Simulation summary

Formula	Space group	System	Theory	Result	experiment
In4Al3PAs6	R3m	-	r2SCAN+D3(BJ)-ATM	calculated widest gap near the Fermi level 0.918 eV; calculated gap between filled and empty levels 0.918 eV	-
Cd3HgZn2S6	P3m1	P substituting for S (site 5 of 6), 1 in 18	WC	calculated widest gap near the Fermi level 0.869 eV; calculated gap between filled and empty levels 0.000 eV	-
GeSe2	Fdd2	rhodium-on-germanium substitution (RhGe) (site 2 of 2), sublattice concentration 1/12	HSE06	calculated widest gap near the Fermi level 1.122 eV; calculated gap between filled and empty levels 1.122 eV; net spin moment of the cell 1 μB; largest spin moment on one atom 0.433 μB	undoped GeSe2 (amorphous): optical gap = 2.2 eV (optical absorption)
Sn3PO4F3	P1	-	HSE12	calculated widest gap near the Fermi level 5.240 eV; calculated gap between filled and empty levels 5.240 eV	Sn3PO4F3 (R3): optical gap = 4.31 eV (at room temperature, by diffuse reflectance, on a powder)
Tl3CoCl5	I4/mcm	Rb substituting for Tl (8-fold site), 1 in 12	B3PW91	calculated widest gap near the Fermi level 3.847 eV; calculated gap between filled and empty levels 3.847 eV; net spin moment of the cell 12 μB; largest spin moment on one atom 2.600 μB	-
In5GaSe4S2	P3m1	chlorine-on-sulfur substitution (ClS) (site 2 of 2), sublattice concentration 1/6	BEEF-vdW	calculated widest gap near the Fermi level 0.532 eV; calculated gap between filled and empty levels 0.000 eV	-
Ga4PAs2Sb	Amm2	neutral antimony vacancy (VSb), 32 atoms per supercell	r2SCAN	calculated widest gap near the Fermi level 0.210 eV; calculated gap between filled and empty levels 0.000 eV	-
Pt4S3Se4Te	Cm	-	HSE06	calculated widest gap near the Fermi level 0.276 eV; calculated gap between filled and empty levels 0.276 eV	-